Calculated properties

When B2NTi4 (space group P-3m1) is calculated with r2SCAN meta-GGA, the volume per atom is 11.7 Å³/atom.
We ran HSE06 hybrid DFT on Fe2VO5 (space group C2/c) and found that its volume per atom is 12.2 Å³/atom.
We ran r2SCAN+rVV10 on ZnCrTiSe3S (space group Pmm2) and found that its volume per atom is 20.2 Å³/atom.
When B3FMg5O9 (space group Pnma) is calculated with r2SCAN meta-GGA, the volume per atom is 9.4 Å³/atom.
We ran r2SCAN meta-GGA on LaRuSiO5 (space group P212121) and found that its volume per atom is 12.1 Å³/atom.
When GeNb2O7 (space group C2) is calculated with r2SCAN+rVV10, the volume per atom is 12.4 Å³/atom.
We ran r2SCAN+rVV10 on Ni2Cr2Se5 (space group P3) and found that its volume per atom is 18.2 Å³/atom.
When C2MoTa2 (space group P4/nmm) is calculated with r2SCAN meta-GGA, the volume per atom is 12.0 Å³/atom.
When Be2CoSi (space group Fm-3m) is calculated with r2SCAN meta-GGA, the volume per atom is 9.1 Å³/atom.
We ran r2SCAN+rVV10 on GeS7TaW (space group Pmc21) and found that its volume per atom is 19.5 Å³/atom.
When ScIrO4 (space group I41md) is calculated with r2SCAN meta-GGA, the volume per atom is 11.4 Å³/atom.
When B2GaO6Y (space group C2) is calculated with r2SCAN+rVV10, the volume per atom is 10.7 Å³/atom.
When TmPtScO5 (space group P3m1) is calculated with r2SCAN meta-GGA, the volume per atom is 11.9 Å³/atom.
We ran r2SCAN meta-GGA on Ag2NbO6Sb (space group C2) and found that its volume per atom is 15.9 Å³/atom.
We ran r2SCAN+rVV10 on Se4V3 (space group C2/m) and found that its volume per atom is 19.1 Å³/atom. In experiments on it, the volume is 18.24 Å³/atom (diffraction).
When copper oxyselenite (space group P-1) is calculated with r2SCAN+rVV10, the volume per atom is 12.8 Å³/atom.
When Ru3SbV2 (space group P-3m1) is calculated with DFT (PBEsol), the volume per atom is 14.2 Å³/atom.
When AsI2RbSr2 (space group Pmmn) is calculated with r2SCAN meta-GGA, the volume per atom is 39.9 Å³/atom.
We ran HSE06 hybrid DFT on Be3MgO4 (space group Pna21) and found that its volume per atom is 7.8 Å³/atom.
We ran r2SCAN+U on AsFSrTi (space group P4/nmm) and found that its volume per atom is 20.2 Å³/atom.
When In2N2W (space group R-3m) is calculated with r2SCAN meta-GGA, the volume per atom is 15.7 Å³/atom.
When BaO6PdSc2 (space group P21/c) is calculated with r2SCAN meta-GGA, the volume per atom is 13.2 Å³/atom.
When Mo3O5 (space group C2/c) is calculated with HSE06 hybrid DFT, the volume per atom is 11.0 Å³/atom.
When MgO4SnZr (space group P21/c) is calculated with r2SCAN+rVV10, the volume per atom is 13.8 Å³/atom.
When C7Mg6Na2O21 (space group P-3c1) is calculated with HSE06 hybrid DFT, the volume per atom is 9.6 Å³/atom.
We ran r2SCAN+rVV10 on Ag2Hg2P4Sr3 (space group P-3m1) and found that its volume per atom is 23.3 Å³/atom.
When GaO3Ti (space group Pbca) is calculated with r2SCAN+U, the volume per atom is 12.0 Å³/atom.
When aluminium fluoride (space group P6322) is calculated with r2SCAN meta-GGA, the volume per atom is 9.7 Å³/atom. Measurements on AlF3 (R-3c) find a volume of 10.90 Å³/atom (diffraction).
When AlCo2Hf2 (space group P4/mbm) is calculated with r2SCAN meta-GGA, the volume per atom is 16.0 Å³/atom.
When Ga4MnRu4Zr (space group P4/mmm) is calculated with r2SCAN meta-GGA, the volume per atom is 14.5 Å³/atom.
When Fe2HLaO5Sr (space group P4/mmm) is calculated with r2SCAN+U, the volume per atom is 11.8 Å³/atom.
We ran r2SCAN+rVV10 on BiSbSe3 (space group R3m) and found that its volume per atom is 28.2 Å³/atom.